| formula | symmetry | case | functional | remark | result | experiment |
|---|---|---|---|---|---|---|
| SnGe4SeTe4 | Cm | - | PET-OMAD-S (machine-learned potential) | - | volume 26.2 Å³/atom | - |
| hexagonal close-packed Pd | - | -2% (10-10) biaxial strain | r2SCAN | - | computed Eg 0.00 eV | unstrained Pd (phase not stated): band gap 0 eV (a metal, no gap) |
| GeSi5 | Imm2 | - | PBE | - | volume 20.9 Å³/atom | - |
| RhPtO4 | Pmmm | +2.4% (001) biaxial strain | PBE | - | volume 11.4 Å³/atom | - |
| GeSi11 | C222 | - | PET-OMat-S (machine-learned potential) | - | volume 15.6 Å³/atom | - |
| Sc2InGa3N6 | Cm | - | PBE | - | average electron effective mass 0.16 m_e | - |
| WMoS2Se2 | P-6m2 | -1% (0001) biaxial strain | PET-OMAD-S+D3(BJ) (machine-learned potential) | - | volume 17.2 Å³/atom | - |
| Pb8Se7Te | C2/m | +1% biaxial strain in the (100) plane | GFN1-xTB (tight binding) | - | volume 26.6 Å³/atom | - |
| InGaAs2 | Cm | Cm-type order, 39% pairs of dissimilar atoms | PET-OMat-S+D3(BJ) (machine-learned potential) | - | ΔEf -0.21 eV atom⁻¹ | - |
| SnSi2Ge3 | P3m1 | -1% uniaxial strain parallel to [0001] | SevenNet-l3i5 (machine-learned potential) | - | lowest Γ-point phonon frequency excluding acoustic modes (imaginary reported as negative) 53.69 cm⁻¹ | - |
| TaNbN2 | P-3m1 | +2.4% biaxial strain in the (0001) plane | PBE | - | density of states N(E) averaged over approximately EF ± 0.2 eV 0.241 states/eV per atom; strain energy 26.58 meV per atom; average in-plane normal stress (+ tensile, − compressive) 15.79 GPa | - |
| In2GaAs3 | P3m1 | with the lattice vectors of In2GaSb3 | MACE-MPA-0 (machine-learned potential) | - | isotropic shear modulus μ (Hill approximation) 20.30 GPa; Young's modulus (Voigt–Reuss–Hill average) 45.89 GPa; stiffness matrix element C11 51.52 GPa; stiffness matrix element C12 8.32 GPa; stiffness matrix element C13 3.23 GPa; stiffness matrix element C33 53.59 GPa | - |
| HfSSe | P3m1 | - | PBE+D3(BJ) | - | stiffness matrix element C13 8.74 GPa; stiffness matrix element C33 44.51 GPa; stiffness matrix element C44 12.87 GPa; ν (Hill average) 0.210 | - |
| RuV2NbO8 | Cm | +1.5% uniaxial strain parallel to [001] | PBEsol | - | maximum first-shell bond length around niobium 2.260 Å; average transverse strain -0.410 % | - |
| SnPtSe4 | P-3m1 | -1% (0001) biaxial strain | LDA | - | density of states N(E) averaged over approximately EF ± 0.2 eV 0.161 states/eV per atom | - |
| Si7C | P-43m | +2% uniaxial strain parallel to [001] | PET-OMAD-S (machine-learned potential) | - | strain energy 2.563 meV per atom; tension-positive uniaxial stress 2.422 GPa | - |
| Na4Sb3Br3 | Cm | - | PBE | - | volume 32.8 Å³/atom | - |
| V2WMoTe8 | Pmm2 | - | rev-vdW-DF2 | - | maximum first-shell bond length around tellurium 2.747 Å | - |
| SiGe | Pmma | -0.8% uniaxial strain along [001] | PBEsol | - | volume 21.4 Å³/atom | - |
| TaNb2V2N5 | R3m | at 4 GPa | revTPSS | - | density of states N(E) averaged over approximately EF ± 0.2 eV 0.612 states/eV per atom | - |
| CrFeO3 | R-3 | -1.2% uniaxial strain along [0001] | PBE | - | average transverse strain 0.339 % | - |
| RbTlO | P4/nmm | - | PBEsol | - | ρ_calc 5.471 g/cm^3; mean nearest-neighbour distance 2.316 Å; unit cell dimension a 5.076 Å; c-axis length 7.207 Å; average distance from the Tl site to its first coordination shell 2.077 Å | - |
| Mg6P3As | R-3m | - | PET-OMAD-S (machine-learned potential) | - | bulk modulus B0 57 GPa | - |
| alpha-PbO2-type SnO2 | Pbcn | +1% (010) biaxial strain | PBEsol | without LO-TO splitting | ω_max(Γ) 704 cm⁻¹ | unstrained SnO2 (rutile, P42/mnm): highest zone-centre phonon 779.5 cm⁻¹ (powder, 80 K, Raman spectroscopy) |
| Ga3Al2N5 | R3m | -0.75% (0001) biaxial strain | PBEsol | - | average electron effective mass 0.22 m_e | - |
| Ca2AlTaO6 | P4/mmm | - | PBEsol | doubtful | hole effective mass (harmonic mean over directions) 1.176 m_e | - |
| Cs6AuCuO2 | P-6m2 | +1% biaxial strain in the (0001) plane | MACE-MPA-0 (machine-learned potential) | - | volume 40.1 Å³/atom | - |
| YLuCl6 | C2 | -1% uniaxial strain parallel to [100] | PBE+D3(BJ) | - | volume 29.4 Å³/atom | - |
| Sb2STe2 | - | nanosheet, under an in-plane biaxial strain of +2.25% | LAK | doubtful: the k-points may have missed a band edge, or a crossing of bands | electron affinity χ 5.28 eV | - |
| MoSeTe | P-6m2 | biaxially strained by +2% in the (0001) plane, cell otherwise fixed | LDA | - | computed lowest direct bandgap 0.539 eV | - |
| Tl-2201 (Tl2Ba2CuO6) | I4/mmm | -1.5% (100) biaxial strain | PET-OMAD-S (machine-learned potential) | - | volume 15.4 Å³/atom | unstrained Tl2Ba2CuO6 (Cmce): volume 15.87 Å³/atom (diffraction) |
| MgZnO2 | P3m1 | - | PBEsol | - | ΔEf -2.08 eV atom⁻¹ | - |